Calculated properties

K2AcBiTe4 (P2/m) by SCAN -> enthalpy of formation -1.14 eV atom⁻¹
trigonal ordered Al<sub>0.5</sub>Ga<sub>0.5</sub>N (P3m1) by rSCAN (remark: doubtful: it includes the strain energy of another functional's geometry) -> enthalpy of formation -1.19 eV atom⁻¹
monoclinic InGa<sub>2</sub>AlP<sub>3</sub>N (Cm) by MACE-MPA-0 (machine-learned potential) -> enthalpy of formation -0.33 eV atom⁻¹
tetragonal Al<sub>2</sub>SnTe (I-42d) by DFT-r2SCAN -> enthalpy of formation -0.16 eV atom⁻¹
monoclinic ordered Mg<sub>0.4</sub>Zn<sub>0.6</sub>S<sub>0.8</sub>Se<sub>0.2</sub> (Cm) by DFT-PBEsol -> enthalpy of formation -1.02 eV atom⁻¹
rhombohedral ordered BaSe<sub>0.5</sub>Te<sub>0.5</sub> (R-3m) by DFT-HSE06 -> enthalpy of formation -2.16 eV atom⁻¹
tetragonal LaPt<sub>2</sub>Zn<sub>4</sub> (P4<sub>2</sub>/mnm) by r²SCAN+SOC (remark: doubtful: it includes the strain energy of another functional's geometry) -> enthalpy of formation -0.72 eV atom⁻¹
monoclinic Rb<sub>2</sub>AgCl<sub>7</sub> (C2/m) by DFT-r2SCAN -> enthalpy of formation -1.14 eV atom⁻¹
monoclinic Rb<sub>2</sub>TeBr<sub>2</sub>Cl<sub>2</sub>I<sub>2</sub> (C2/m) by DFT (LDA) -> enthalpy of formation -1.55 eV atom⁻¹
monoclinic ordered Hf<sub>0.5</sub>Ti<sub>0.5</sub>S<sub>0.5</sub>Se<sub>1.5</sub> (C2/m) by SOGGA (remark: doubtful: it includes the strain energy of another functional's geometry) -> enthalpy of formation -1.24 eV atom⁻¹
tetragonal ordered Zr<sub>4</sub>Mo<sub>0.5</sub>W<sub>0.5</sub>Ge<sub>3</sub> (I-42m) by DFT-HSE06 -> enthalpy of formation -0.77 eV atom⁻¹
TaV<sub>2</sub> Laves phase (Fd-3m) by DFT-r2SCAN -> enthalpy of formation -0.12 eV atom⁻¹
tetragonal TaAsO<sub>5</sub> (P4/n) by SevenNet-l3i5+D3(BJ) (machine-learned potential) -> enthalpy of formation -2.03 eV atom⁻¹
monoclinic In<sub>2</sub>GaTeSe<sub>2</sub> (Cm) by DFT (LDA) (remark: doubtful: it includes the strain energy of another functional's geometry) -> enthalpy of formation -0.42 eV atom⁻¹
FePt2 (I41/amd) by DFT-PBEsol -> enthalpy of formation -0.19 eV atom⁻¹
tetragonal Nb<sub>5</sub>Mo<sub>4</sub>Cu (P4/mmm) by DFT-HSE06 (remark: doubtful: it includes the strain energy of another functional's geometry) -> enthalpy of formation -0.06 eV atom⁻¹
YAG (yttrium aluminum garnet) (Ia-3d) by DFT-PBEsol -> enthalpy of formation -3.35 eV atom⁻¹ [expt.: formation enthalpy = -7177 kJ/mol (298 K, calorimetry)]
tetragonal TlCuSe (P4/nmm), 2D slab, 1-layer by MS0 (remark: doubtful: it includes the strain energy of another functional's geometry) -> enthalpy of formation -0.15 eV atom⁻¹
orthorhombic LaCuS<sub>2</sub> (Pnma) by SevenNet-l3i5 (machine-learned potential) -> enthalpy of formation -1.42 eV atom⁻¹
BaSrCd2Hg2 (Imm2) by DFT-PBEsol -> enthalpy of formation -0.39 eV atom⁻¹
tetragonal ZrBi (P4/nmm) by SG4 -> enthalpy of formation -0.44 eV atom⁻¹
triclinic Pd<sub>2</sub>Au<sub>4</sub>InSn<sub>7</sub> (P1) by DFT-r2SCAN (remark: doubtful: it includes the strain energy of another functional's geometry) -> enthalpy of formation -0.24 eV atom⁻¹
InBiS2 (C2/m) by DFT-PBEsol -> enthalpy of formation -0.45 eV atom⁻¹
Sc3AgAl3Ge2 (P-62m) by vdW-DF3-opt2 (remark: doubtful: it includes the strain energy of another functional's geometry) -> enthalpy of formation -0.60 eV atom⁻¹